Computed values

According to r2SCAN meta-GGA, Ir2CoAl4 (space group P4/mmm) (on the lattice of Cu2CoAl4) has a net magnetization of 0.1 Bohr magnetons per atom. At the GAM level, triclinic W3FeS4 (space group P-1) shows a calculated energy gap of 0.0 eV. According to HSE06 hybrid DFT, monoclinic SnMoSe4 (space group Cm) (remark: doubtful: it includes the strain energy of another functional's geometry) has a formation energy of -0.2 eV per atom. At the rVV10 level, triclinic C12H18Cd2Cl4N6Se2 (space group P-1) shows a bulk elastic modulus of 16 GPa. At the MACE-MPA-0 (machine-learned potential) level, CrMnAs2 (space group Pmn21) shows a lowest q = 0 optical phonon frequency ν_opt (minus sign if imaginary) of 110.5 cm^-1. At the WC level, cubic HfTaF6 (space group Fm-3m) (remark: doubtful: a missing or small moment may come from starting with too little spin, or none) shows a density of states N(E) averaged over approximately EF ± 0.2 eV of 0.933 states/eV per atom. According to HLE17, K2CaTa2O7 (space group I4/mmm) has a conduction-band effective mass of 0.50 m₀. At the GGA-PBEsol level, Mg7MnO8 (space group P4/mmm) (+1% uniaxial strain along [110]) shows a net magnetization of 0.3 Bohr magnetons per atom. At the GGA-PBEsol level, rhombohedral Mg2GdPt9 (space group R-3m) shows a V/N of 17 Å³ per atom. At the GGA-PBEsol level, monoclinic ordered AlP0.125As0.375Sb0.5 (space group C2) (under uniaxial strain of +1.5% in the [010] direction, other dimensions fixed) shows a mh* (harmonic average over directions) of 0.210 m₀. At the SG4 level, orthorhombic Hf2TiNi4Ge4 (space group Immm) (under uniaxial strain of +1.6% in the [010] direction, other dimensions fixed) shows a calculated energy gap of 0.0 eV. At the r2SCAN meta-GGA level, rhombohedral ordered Ga0.375Al0.625P0.875As0.125 (space group R3m) shows a formation energy of -0.6 eV per atom. According to GGA-PBEsol, monoclinic Fe6Al2PN (space group C2/m) has a formation energy of -0.2 eV per atom. According to GGA-PBEsol, hexagonal NbMnAs (space group P-62m) (remark: not the ground state; doubtful: the cell's symmetry or starting geometry may have kept it from a lower structure) has a lowest q = 0 optical phonon frequency ν_opt (minus sign if imaginary) of 98.22 cm^-1. According to PBEsol+DMFT, tetragonal Hf5Mn4Co (space group P4/mmm) (in the Ti5Mn4Co lattice) has a largest paramagnetic-state d-shell local moment at long times of 0.315 μ_B, a max. d-shell μ_inst of 1.809 μ_B and a quasi-particle mass in units of the bare band mass of 1.305. At the BEEF-vdW level, PbCl2-type CdF2 (+3% (010) biaxial strain) shows a calculated energy gap of 3.0 eV. As measured, unstrained CdF2 (cubic fluorite, Fm-3m) has a band gap of 8.0 eV. According to GGA-PBEsol, monoclinic NiCuSn2 (space group P21/m) has a density of states N(E) averaged over approximately EF ± 0.2 eV of 0.374 states/eV per atom. At the r2SCAN meta-GGA level, tetragonal Mn2IrCo2PdGa2 (space group P-4m2) (+1.2% (001) biaxial strain) shows an out-of-plane strain ε⊥ for the (001) orientation of -1.391 %. According to MACE-MPA-0 (machine-learned potential), VRuCrPt (space group Pmmm) has a formation energy of -0.3 eV per atom. At the TASK level, MgCdZn3Se5 (space group Imm2) shows a calculated energy gap of 2.8 eV. According to r2SCAN meta-GGA, Sr4CuAg3Zn2 (space group Cm) (+1% biaxial strain in the (001) plane) has a V/N of 27 Å³ per atom. According to PET-OMat-S (machine-learned potential), tetragonal CaSc2Pt3 (space group P4/mmm) has a V/N of 19 Å³ per atom. At the GGA-PBEsol level, vacancy-ordered double perovskite Rb2PtCl6 (+1% equibiaxial strain in (001), other strain components zero) shows a lowest q = 0 optical phonon frequency ν_opt (minus sign if imaginary) of 39.69 cm^-1, an average ε∞ of 3.273, a static refractive index n(0) averaged over directions of 1.809 and a linear birefringence (e-ray index minus o-ray index) of 0.001. As measured, unstrained Rb2PtCl6 (Fm-3m) has a refractive index of 1.817 (powder, at 589 nm, grain immersion in white light). According to HSE06 hybrid DFT, Sc2PBi (space group P63/mmc) (remark: without LO-TO splitting) has a maximum zone-center phonon frequency (no LO-TO splitting) of 298 cm^-1.